{"compound": "tetragonal Nb5MnRh4", "space_group": "P4/mmm, no. 123", "method": "HISS", "density of electronic states g(E) within roughly 0.2 eV on either side of the Fermi level [states/eV per atom]": 0.472}
{"compound": "tetragonal LaFeSi3", "space_group": "I4mm, no. 107", "system": "-1.5% uniaxial strain along [110]", "method": "SCAN", "density of electronic states g(E) within roughly 0.2 eV on either side of the Fermi level [states/eV per atom]": 0.432}
{"compound": "TaSn", "space_group": "I4/mmm", "method": "WC", "density of electronic states g(E) within roughly 0.2 eV on either side of the Fermi level [states/eV per atom]": 0.784, "mean carrier speed at the Fermi energy [10⁵ m/s]": 3.937}
{"compound": "tetragonal Nb5Te4", "space_group": "I4/m, no. 87", "system": "+3.38% shear strain between [001] and [100]", "method": "PBEsol", "density of electronic states g(E) within roughly 0.2 eV on either side of the Fermi level [states/eV per atom]": 0.588, "strain energy [meV atom⁻¹]": 5.177, "shear stress τ [GPa]": 2.308}
{"compound": "TiW2TaC4", "space_group": "P2/m", "method": "r2SCAN", "density of electronic states g(E) within roughly 0.2 eV on either side of the Fermi level [states/eV per atom]": 0.338}
{"compound": "tetragonal HfPdAg", "space_group": "I4mm, no. 107", "method": "r2SCAN", "density of electronic states g(E) within roughly 0.2 eV on either side of the Fermi level [states/eV per atom]": 0.337, "mean carrier speed at the Fermi energy [10⁵ m/s]": 5.741, "G_Hill [GPa]": 58.19, "Young's modulus E in the Hill approximation [GPa]": 155.1, "elastic constant C11 [GPa]": 198.8, "elastic constant C12 [GPa]": 157.0}
{"compound": "hexagonal ScPdSn", "space_group": "P-62m, no. 189", "system": "+1% uniaxial strain along [0001]", "method": "v2-sregTM", "density of electronic states g(E) within roughly 0.2 eV on either side of the Fermi level [states/eV per atom]": 0.356}
{"compound": "Nb2MnFeIr2Al2", "space_group": "P-4m2", "method": "HISS", "remark": "doubtful: the cells may be in different spin or electronic states, so their differences needn't come from the stated change", "density of electronic states g(E) within roughly 0.2 eV on either side of the Fermi level [states/eV per atom]": 0.110, "spin polarization near the Fermi level [%]": 98.13, "maximum atom-resolved spin moment [Bohr magnetons]": 1.857}
{"compound": "tetragonal Cr3Rh4", "space_group": "I4/mmm, no. 139", "system": "-3% biaxial strain in the (001) plane", "method": "v2-sregTM", "density of electronic states g(E) within roughly 0.2 eV on either side of the Fermi level [states/eV per atom]": 0.950}
{"compound": "cubic Ti3GaC", "space_group": "Pm-3m, no. 221", "system": "+3% biaxial strain in the (001) plane, other dimensions held", "method": "LDA", "density of electronic states g(E) within roughly 0.2 eV on either side of the Fermi level [states/eV per atom]": 0.720}
{"compound": "cubic Mn3Sn", "space_group": "Fm-3m, no. 225", "system": "-1.5% uniaxial strain along [001]", "method": "rVV10", "remark": "not the ground state; doubtful", "density of electronic states g(E) within roughly 0.2 eV on either side of the Fermi level [states/eV per atom]": 0.777, "mean carrier speed at the Fermi energy [10⁵ m/s]": 1.682, "spin polarization near the Fermi level [%]": 96.71, "maximum atom-resolved spin moment [Bohr magnetons]": 3.013, "MAE per atom (> 0 for easy axis) [meV atom⁻¹]": -0.016, "uniaxial magnetocrystalline anisotropy constant K_u (positive for easy axis) [MJ/m³]": -0.185, "observed": "unstrained Mn3Sn (P63/mmc): ordered moment = 2.54 μB (single crystal, for Mn, single-crystal neutron diffraction at 300 K)"}
{"compound": "monoclinic AgPbBi2Te4", "space_group": "P2/m, no. 10", "system": "at 2 GPa", "method": "PBEsol", "remark": "doubtful", "density of electronic states g(E) within roughly 0.2 eV on either side of the Fermi level [states/eV per atom]": 0.445}